Calculated properties

orthorhombic InCl (indium monochloride) (Cmcm), +2.4% uniaxial strain along [010]
functional: r2SCAN
calculated band gap Eg: 1.04 eV

hexagonal BGaNP (P-6m2)
functional: HSE06@PBE
remark: doubtful: the step to a band edge, which was taken from another method's bands, may not hold here
calculated band gap Eg: 1.70 eV

monoclinic Al2As5Ga4P (Cm), +3% biaxial strain in the (100) plane
functional: PBE0@PBE
calculated band gap Eg: 1.78 eV

orthorhombic Hf2NbSc (Pmm2), -1.5% biaxial strain in the (001) plane
functional: optB88-vdW
calculated band gap Eg: 0.00 eV

cubic P4Si3 (Fd-3m)
functional: HSEsol
calculated band gap Eg: 0.00 eV

SnSiO4 (Cmmm), +1% biaxial strain in the (001) plane
functional: GLLB-SC
calculated band gap Eg: 4.29 eV

rhombohedral C5VZr4 (R-3m), +1.5% biaxial strain in the (0001) plane
functional: PBE
calculated band gap Eg: 0.00 eV

rhombohedral AlAsGaN (R3m)
functional: LDA
calculated band gap Eg: 0.00 eV

trigonal CGe2PbSi2 (P3m1), +1.6% biaxial strain in the (0001) plane, other dimensions held
functional: rVV10
calculated band gap Eg: 0.00 eV

cubic strontium titanium trioxide
functional: GW (G0W0 from PBE)
calculated band gap Eg: 3.37 eV
experimental value: band gap = 3.3 eV (cubic perovskite, indirect, approximate)

Mn2NiHgAl4 (Pmmm), on the lattice of Mn2NiZnAl4
functional: LDA
calculated band gap Eg: 0.00 eV

cubic Laves phase Au2Na, +1.5% uniaxial strain along [110], other dimensions held
functional: PBEsol
calculated band gap Eg: 0.00 eV

trigonal GeSi3 (P3m1)
functional: GW (G0W0 from PBE)
calculated band gap Eg: 0.84 eV

cubic indium mononitride
functional: HSE06
calculated band gap Eg: 0.35 eV
experimental value: band gap = 0.61 eV (zincblende, direct)

tetragonal YNbO4 (yttrium orthoniobate) (P-4m2)
functional: PBE0
calculated band gap Eg: 3.86 eV
experimental value: YNbO4 (monoclinic fergusonite, C2/c): band gap = 4.56 eV (powder, 300 K, diffuse reflectance)

rhombohedral As4Ga5N (R3m)
functional: LDA
calculated band gap Eg: 0.00 eV

β-carborundum
functional: PBE0
calculated band gap Eg: 3.18 eV
experimental value: band gap = 2.2 eV (3C, bulk)

CdI2 (cadmium diiodide), two-dimensional structure, +1.6% biaxial strain in its plane
functional: HSE06
calculated band gap Eg: 3.59 eV

Sr2TiMnO6 (Fm-3m)
functional: HSE06
remark: not the ground state
calculated band gap Eg: 2.52 eV

monoclinic CdMg2O4Zn (Pm), +0.8% biaxial strain in the (001) plane
functional: HSE06@PBE
calculated band gap Eg: 2.66 eV

cubic AgCdZn2 (Fm-3m)
functional: PBE
calculated band gap Eg: 0.00 eV

TaAs (I41md), +3% biaxial strain in the (110) plane
functional: RPBE
calculated band gap Eg: 0.00 eV

GeSiO4 (P21)
functional: HSE06
calculated band gap Eg: 5.74 eV

tetragonal HfN2V (P4/mmm), spins ferromagnetic
functional: LDA
calculated band gap Eg: 0.00 eV